Crystal & Space group & Case & measured & Functional & Result \\
\hline
orthorhombic La2NPSe4 & Cmme & - & - & r2SCAN+rVV10 & D_calc 5.66 g cm⁻³; energy relative to competing phases 317 meV/atom; cohesive energy Ec 4.76 eV per atom; total DOS at the Fermi energy 0.28 per eV per atom \\
hexagonal MgBe4C2HF & P63mc & - & - & DFT (r2SCAN) & D_calc 2.37 g cm⁻³; energy relative to competing phases 263 meV/atom; cohesive energy Ec 4.54 eV per atom \\
monoclinic Cu2O5Ti & C2/m & - & - & DFT (r2SCAN) & ΔHf -1.51 eV per atom \\
rhombohedral Ge2Hg3Na2 & R-3m & - & - & DFT (r2SCAN) & calculated minimum direct energy gap 0.93 eV \\
trigonal Cr5Ge & P-3m1 & - & - & DFT (r2SCAN) & D_calc 6.74 g cm⁻³; energy relative to competing phases 35 meV/atom; cohesive energy Ec 3.52 eV per atom; total DOS at the Fermi energy 0.27 per eV per atom \\
monoclinic MoOTa & P21 & - & - & DFT (r2SCAN) & D_calc 11.68 g cm⁻³; energy relative to competing phases 129 meV/atom; cohesive energy Ec 6.89 eV per atom; total DOS at the Fermi energy 0.39 per eV per atom \\
monoclinic FSe2Y & P21 & - & - & r2SCAN+rVV10 & magnetic moment per atom 0.00 μB per atom \\
orthorhombic AsBe2N3 & Cmc21 & - & - & diffusion Monte Carlo on cohesion (with LDA's fixed nodes) & E_coh (DMC) 4.78 eV per atom \\
CaSn2O4 & Imma & (011) surface & - & DFT (r2SCAN) & surface formation energy 0.55 J/m2 \\
Cr5O9 & C2/c & - & - & r2SCAN+U & D_calc 4.96 g cm⁻³; energy relative to competing phases 24 meV/atom; total DOS at the Fermi energy 0.27 per eV per atom \\
CrReO4 & C2/m & - & - & r2SCAN+U & rigidity modulus 120 GPa; Young's modulus E 309 GPa \\
cubic Fe4La3Sn13 & Pm-3n & (1 1 1) surface plane & - & DFT (r2SCAN) & surface formation energy 0.79 J/m2 \\
trigonal potassium monoferrite (KFeO2) & P31c & - & KFeO2 (Pbca): formation enthalpy -691 kJ/mol, or -1.79 eV/atom (298 K, thermochemical tables) & DFT (r2SCAN) & ΔHf -1.75 eV per atom \\
trigonal CoFe3Sb4 & P-3m1 & - & - & DFT (r2SCAN) & D_calc 8.23 g cm⁻³; energy relative to competing phases 133 meV/atom; cohesive energy Ec 3.55 eV per atom; total DOS at the Fermi energy 0.61 per eV per atom \\
post-perovskite diiron trioxide & - & - & Fe2O3 (R-3c): volume 10.06 Å³/atom (diffraction) & r2SCAN+U & volume per atom 9.6 Å3/atom \\
orthorhombic GaTi2V & Cmcm & - & - & DFT-PBEsol & D_calc 6.05 g cm⁻³; energy relative to competing phases 37 meV/atom; total DOS at the Fermi energy 0.90 per eV per atom \\